Simulation summary

SiC (silicon carbide) (P-6m2, hexagonal) was studied in rev-vdW-DF2, where its volume equals 13.8 Å3/atom. Measurements on SiC (24-layer polytype, R3m) find a volume of 10.37 Å³/atom (diffraction).
FIRb2 (P4/mmm, tetragonal) was studied in WC (remark: doubtful: it includes the strain energy of another functional's geometry), where its energy of mixing ΔE_mix (reference states: RbI and RbF, both in space group Fm-3m) equals 234.3 meV/atom.
ordered Si0.5Ge0.5 (Pmma, orthorhombic) (biaxially strained by -1% in the (001) plane) was studied in DFT-PBEsol, where its bulk modulus B equals 86 GPa.
HfN2Nb (P-6m2, hexagonal) was studied in DFT (LDA), where its min. optical phonon freq. at Γ (imag. as negative) equals 148.9 cm^-1.
Within DFT (LDA), beta-magnesium arsenide (P-3m1, trigonal) is found to have a computed band gap of 0.90 eV. When Mg3As2 (cubic, Ia-3) is measured, the band gap is 2.6 eV.
Within AM05, rock-salt NbC (Fm-3m) (+0.8% biaxial strain in the (111) plane) is found to have an electronic density of states near the Fermi level (within about 0.2 eV) of 0.367 states/eV per atom, a mean magnitude of the group velocity on the Fermi surface of 7.982 10⁵ m/s, a free-carrier plasma energy averaged over all directions of 7.456 eV, an intraband plasma energy for polarisation parallel to the basal plane of 7.407 eV, a free-carrier plasma energy in the c direction of 7.553 eV and a (ρλ)_avg over directions of 7.165 10⁻¹⁶ Ω m².
Within DFT-PBEsol, L12 AgPt3 (Pm-3m, cubic) is found to have a volume of 15.3 Å3/atom. When it is measured, the volume is 14.83 Å³/atom (diffraction).
MgO (magnesium oxide) (Fm-3m, cubic) (biaxially strained by -1% in the (111) plane) was studied in DFT-PBEsol, where its lattice parameter a equals 4.187 Å, its volumetric mass density equals 3.648 g/cm3, its average nearest-neighbor distance equals 2.093 Å, its shortest O–X distance (X in the first shell) equals 2.093 Å, its longest O bond length in the first coordination shell equals 2.093 Å and its (111) out-of-plane strain equals 0.357 %. In the lab, unstrained MgO (periclase, Fm-3m) shows a = 4.211 Å (powder, from nitrate calcined at 700 C, 90 nm crystallites) and a density of 3.6 g/cm³ (298 K).